According to LDA, SnTe3 (P4/nmm) has a computed energy band gap of 0.00 eV.

According to HSE06@PBE, Ag6AsPS6 (R3) has a computed energy band gap of 1.80 eV.

At the HSE06 level, CdZn2O3 (P3m1) (biaxial ε∥ = +2.25%, (10-10) plane) shows a computed energy band gap of 1.06 eV.

According to HISS, LaCoSb (I4_1md) (remark: doubtful: it relaxed to a cell whose proportions differ from the given one's by over 8%) has a computed energy band gap of 0.00 eV.

According to LAK, YAlCO (R-3m) has a computed energy band gap of 0.98 eV.

At the HSE06 level, AgCuHgGeS4 (Ama2) shows a computed energy band gap of 0.00 eV.

According to PBEsol, RbMoO3Cl (P2_1/m) (in the unit cell of RbUO3Cl) has a computed energy band gap of 1.53 eV.

At the GAM level, NbMoTe4 (P-3m1) (-1% biaxial strain in the (0001) plane) shows a computed energy band gap of 0.00 eV.

According to r2SCAN, orthorhombic MnCoSi (Pnma) has a computed energy band gap of 0.00 eV.

At the PBEsol level, monoclinic AgCNS (applied [100]–[010] shear of +6.75%) (remark: doubtful: it relaxed to a cell whose proportions differ from the given one's by over 8%) shows a computed energy band gap of 2.22 eV. Experimentally, AgCNS (C2/c) has a band gap of 3.4 eV (powder, nanostructure, diffuse reflectance).

According to MS-PBEl, FeSi5 (I4/mcm) (biaxial ε∥ = -2%, (001) plane) has a computed energy band gap of 0.00 eV.

At the HSE06 level, Ir7RhNi2 (P3m1) (+3% [0001] uniaxial strain) shows a computed energy band gap of 0.00 eV.

According to SG4, cyclododecasulfur (S) has a computed energy band gap of 2.08 eV. Measurements on S (orthorhombic, Fddd) find a band gap of 2.6 eV.

At the HSE06 level, Pd8Li (I4/mmm) shows a computed energy band gap of 0.00 eV.

At the HSE03 level, Zr2Ir2SnAl (P-6m2) (in the unit cell of Zr2Ir2GaAl) shows a computed energy band gap of 0.00 eV.

According to PBEsol, Na2Rb2TeSe (Imma) has a computed energy band gap of 1.77 eV.

At the CAM-B3LYP level, CuAs2O6 (P-1) (-2.4% uniaxial strain along [010], other dimensions held) shows a computed energy band gap of 7.19 eV.

At the HSE06 level, BaLa2CdS5 (I4/mcm) (in the unit cell of BaLa2ZnS5) shows a computed energy band gap of 1.99 eV.

According to r2SCAN, InGa4Sb5 (Imm2) (in the unit cell of InAl4Sb5) (remark: doubtful: the gap is so narrow that the bands may be crossed or inverted) has a computed energy band gap of 0.13 eV.

At the PBEsol level, WO3 (P-42_1m) (-1.6% [001] uniaxial strain) shows a computed energy band gap of 1.31 eV. Experimentally, WO3 (P21/c) has a band gap of 2.7 eV (n-type).

At the N12-SX level, Ca2WSeO8 (P2/c) (+2.25% [100] uniaxial strain) shows a computed energy band gap of 5.95 eV.

According to BEEF-vdW, Sc3IrRhPb (I4/mmm) (I4/mmm order with 80% unlike pairs) has a computed energy band gap of 0.00 eV.

According to SOGGA, Ba2AgAl (R3m) has a computed energy band gap of 0.00 eV.

According to r2SCAN, TaPt3 (Pmmn) has a computed energy band gap of 0.00 eV.

According to HSE06, Sn3PbO8 (Pm) ((001) plane strained biaxially by +2%, remaining dimensions unchanged) has a computed energy band gap of 1.51 eV.

At the HSEsol level, Sn3AsO4F3 (P1) (in the unit cell of Ge3AsO4F3) shows a computed energy band gap of 4.07 eV.

At the PBEsol level, InAl2P2As (P3m1) (in the unit cell of GaAl2P2As) shows a computed energy band gap of 0.52 eV.

According to HSE03, Ca6In2O (Fm-3m) (biaxial ε∥ = +1%, (110) plane) has a computed energy band gap of 0.00 eV.

At the HSE06 level, Sc2HfAs3 (I4/mmm) shows a computed energy band gap of 0.00 eV.

According to LAK, Mo3AsP2 (R32) (ordered R32 structure with 67% unlike-atom pairs) has a computed energy band gap of 0.00 eV.

At the HSE06 level, anti-ReO3 Cu3N (applied [001]–[110] shear of +1.8%) shows a computed energy band gap of 0.92 eV. As measured, unstrained Cu3N (Pm-3m) has a band gap of 1.75 eV.

At the HSE06+D3 level, CS2 (Pbcn) shows a computed energy band gap of 4.07 eV.